PET-OMat-S (machine-learned potential) gives Ga2AlSbAs2 (Imm2) a formation enthalpy of -0.27 eV per atom.
DFT (PBEsol) predicts that L12 Mg3Sn has a formation enthalpy of -0.17 eV per atom.
DFT-LDA gives Nb2S3Te (P3m1) (remark: doubtful: it includes the strain energy of another functional's geometry) a formation enthalpy of -1.04 eV per atom.
TPSS gives Sc4YN5 (R-3m) (remark: doubtful: it includes the strain energy of another functional's geometry) a formation enthalpy of -1.95 eV per atom.
PET-OMat-S (machine-learned potential) predicts that BiSbSeTe2 (Cm) has a formation enthalpy of -0.22 eV per atom.
LAK gives KScSn2O6 (Amm2) (remark: doubtful: it includes the strain energy of another functional's geometry) a formation enthalpy of -2.28 eV per atom.
In experiments on ZnTe (F-43m), the formation enthalpy is -119.2 kJ/mol (experimental value from handbooks). DFT (PBEsol) predicts that ZnTe (P63mc) (initialized in form 1 of P63mc) has a formation enthalpy of -0.39 eV per atom.
PET-OMat-S (machine-learned potential) predicts that TaWN2 (Pmm2) has a formation enthalpy of -0.73 eV per atom.
DFT (PBEsol) predicts that TiTaNb5N7 (I4mm) (remark: doubtful: it includes the strain energy of another functional's geometry) has a formation enthalpy of -1.50 eV per atom.
DFT (r2SCAN) predicts that RbLiNb2S6 (R32) (remark: doubtful: it includes the strain energy of another functional's geometry) has a formation enthalpy of -1.03 eV per atom.
DFT (PBE) predicts that NiCo2Te4 (Fd-3m) (remark: doubtful: it includes the strain energy of another functional's geometry) has a formation enthalpy of -0.20 eV per atom.
SCAN gives SnTe2 (Fd-3m) a formation enthalpy of -0.05 eV per atom.
DFT (PBE) predicts that K2Au2I3F3 (Fmm2) has a formation enthalpy of -1.20 eV per atom.
PBE+D3(BJ) gives HfSeTe (P-6m2) a formation enthalpy of -0.90 eV per atom.
DFT (PBEsol) predicts that GaAl (R-3m) has a formation enthalpy of 0.01 eV per atom.
DFT (PBEsol) gives CdHgZnSe3 (P3m1) a formation enthalpy of -0.45 eV per atom.
TPSS predicts that HfNb5CN5 (P3m1) (remark: doubtful: it includes the strain energy of another functional's geometry) has a formation enthalpy of -1.14 eV per atom.
DFT (PBE) predicts that Mn3Fe3Ge2 (R-3m) (remark: doubtful) has a formation enthalpy of -0.10 eV per atom.
PET-OMat-S (machine-learned potential) gives Co3PdFe3 (R3) a formation enthalpy of 0.05 eV per atom.
PET-OMAD-S (machine-learned potential) gives Hf3ZrTi2N6 (C2/m) a formation enthalpy of -1.93 eV per atom.
PW91 predicts that V2SeTe (C2/m) (remark: doubtful: it includes the strain energy of another functional's geometry) has a formation enthalpy of -0.32 eV per atom.
PET-MAD-S 1.6 (machine-learned potential) gives BiGa4AlN6 (P3m1) a formation enthalpy of -0.49 eV per atom.
DFT (PBEsol) predicts that HfNb2TaC4 (R3m) has a formation enthalpy of -0.76 eV per atom.
DFT (r2SCAN) predicts that RuAs4 (P21/c) has a formation enthalpy of -0.22 eV per atom.